Computed values

At the DFT-HSE06 level, LaAgSeTe (R-3m) shows a calculated band gap of 2.21 eV.
At the DFT-HSE06 level, BiNb₂K₃O₉ (P3̄m1) shows a calculated band gap of 2.82 eV.
At the r²SCAN+rVV10 level, Nb2Ni3RhAl6 (I4mm) shows a calculated band gap of 0.00 eV.
According to GW (G0W0 from PBE), half-Heusler PtTiGe (F4̄3m) (ε_biax = +3% in the (110) plane, all other strains zero) has a calculated band gap of 1.05 eV.
At the HSE12s level, Mn₂N (P6₃/mmc) shows a calculated band gap of 0.00 eV.
According to DSH, Ag₂PtNiO₄ (P2/m) (uniaxial [010] strain of +3%) (remark: doubtful: the k-points may have missed a band edge, or a crossing of bands) has a calculated band gap of 2.13 eV.
At the AM05 level, zinc-blende SiGe (F-43m) shows a calculated band gap of 0.52 eV. Experimentally, Si0.5Ge0.5 (alloy, amorphous) has an optical gap of 1.45 eV (film, hydrogenated a-Si,Ge:H, about 50 at.% Ge, glow discharge, Tauc plot).
At the HISS level, In₂BiKI₅Cl (P1) shows a calculated band gap of 3.01 eV.
According to GW (G0W0 from r²SCAN), CdPb₄STe₄ (R3̄m) has a calculated band gap of 0.92 eV.
At the SCAN level, In₃B₃As₄Sb₂ (P3m1) shows a calculated band gap of 0.00 eV.
According to PBEsol+D3(BJ), ordered Cs₀.₅K₀.₅BeBr₃ (Cm) (biaxially strained by -1.5% in the (100) plane) has a calculated band gap of 4.53 eV.
According to evGW0@r²SCAN, corundum-type In₂S₃ (strained +3% in shear between [0001] and [11̄00]) has a calculated band gap of 1.49 eV. In experiments on unstrained In2S3 (beta, tetragonal, I41/amd), the band gap is 2.0 eV (single crystal, optical absorption).
According to PBEsol+DMFT, NiScSi (P6̄2m) (lattice parameters set to ScNiAl values) has a calculated band gap of 0.00 eV.
At the DFT-r2SCAN level, YLiK₂I₆ (Fm3̄m) shows a calculated band gap of 3.42 eV.
According to DFT-HSE06, Au₁₀MoCr (C2/m) has a calculated band gap of 0.00 eV.
At the DFT (LDA) level, HfLi₂I₆ (R3̄) shows a calculated band gap of 1.98 eV.
According to DD-RSH-CAM, ordered Ga₀.₅Al₀.₅P₀.₇₅Sb₀.₂₅ (C2) has a calculated band gap of 1.76 eV.
At the PBEsol+SOC level, Zr4RuRh (P4/mmm) shows a calculated band gap of 0.00 eV.
At the DFT-HSE06 level, RuNb₅ (P4/mmm) (+1.6% axial strain along [100] at fixed cross-section) shows a calculated band gap of 0.00 eV.
According to HSE03, TiHf2CN2 (I4mm) (on the lattice of TiNb2CN2) has a calculated band gap of 0.00 eV.
At the DFT-r2SCAN level, TiPdIn (Cmcm) (on the lattice of HfPdIn) shows a calculated band gap of 0.00 eV.
According to DD-RSH-CAM, ordered GaSe₀.₇₅S₁.₂₅ (P1) (biaxially strained by -2.4% in the (001) plane) has a calculated band gap of 2.18 eV.
According to DFT-HSE06, Cr₂Sr₂OS₂F₂ (I4/mmm) (P = 12 GPa) (remark: doubtful) has a calculated band gap of 0.62 eV.
At the DFT-PBEsol level, LiCu2Si (Fm-3m) shows a calculated band gap of 0.00 eV.
At the DFT-HSE06 level, CdIn4P4Se (R3m) (+3.6% shear strain between [1-100] and [11-20]) shows a calculated band gap of 1.10 eV.
According to DFT-HSE06, AgCdAu₆ (Cmmm) has a calculated band gap of 0.00 eV.
According to DFT-HSE06, Rb2LaBiSe4 (P2/m) has a calculated band gap of 2.35 eV.
At the DFT (LDA) level, Pt₆TiMg (P4/mmm) shows a calculated band gap of 0.00 eV.
At the DFT-HSE06 level, NiAs-type CuSn (ε_biax = +2.4% in the (101̄0) plane, all other strains zero) shows a calculated band gap of 0.00 eV.
At the BEEF-vdW level, Bi₄Ga₄CdSe (R3m) (lattice parameters set to CdGa₄Sb₄Se values) shows a calculated band gap of 0.00 eV.
According to DD-r²SCANH, ordered Sc₀.₂₅Ga₀.₂₅Al₀.₅N (P4̄2m) (-4.5% axial strain along [001] at fixed cross-section) has a calculated band gap of 4.91 eV.
At the DFT-HSE06 level, Cs4CdHgBr2 (Amm2) shows a calculated band gap of 0.00 eV.